Simulation summary

| crystal | space group | system | theory | remark | result | expt. |
|---|---|---|---|---|---|---|
| monoclinic indium orthovanadate | C2/m | Ge$_{\mathrm{O}}$ center (site 4 of 5), 1-in-16 replacement | mBEEF | doubtful: differences from other cells or methods may come from unequal k-meshes, smearings or other settings | largest local magnetic moment (spin contribution) 1.051 Bohr magnetons | - |
| vysotskite (PdS) | P42/m | Sb substituting for Pd (site 2 of 3), 1 in 16 | HSE06 | - | theoretical largest gap near E$_{F}$ 0.255 eV; theoretical energy gap between occupied and unoccupied states 0.000 eV | undoped PdS (P42/m): optical gap 1.6 eV (at an unstated temperature) |
| Ni2AsSe2 | P63/mmc | sheet, 4 layers | r²SCAN+D3(BJ) | - | electronic density of states near the Fermi level (within about 0.2 eV) 0.468 states/eV per atom | - |
| HfZrTaSe$_{6}$ | P3m1 | - | mBEEF | - | electronic density of states near the Fermi level (within about 0.4 eV) 0.265 states/eV per atom | - |
| Sr3Rh2Cu | R-3c | neutral Cu interstitial, 24-atom cell | HSE06 | - | electronic density of states near the Fermi level (within about 0.4 eV) 0.371 states/eV per atom | - |
| Cs$_{3}$NaPb$_{4}$ | P2$_{1}$/m | As$_{\mathrm{Pb}}$ center (5-fold site), 1-in-16 replacement | BEEF-vdW | doubtful: it includes the strain energy of another functional's geometry | substitution energy 0.1 eV | - |
| Hf$_{3}$PtCu$_{2}$Zn$_{3}$ | P31m | neutral C$_{\mathrm{i}}$ center, 27-atom cell, μ$_{i}$ = μ$_{i}$(pure element) | r²SCAN-L | doubtful: it includes the strain energy of another functional's geometry | ΔE$_{f}$ 0.1 eV | - |
| CaCu4Zn4 | - | (101) film, about 11 Å thick (on the ordered crystal's own axes), with Mn for the outermost Cu | HSE06 | - | theoretical electronic band gap 0.0 eV | - |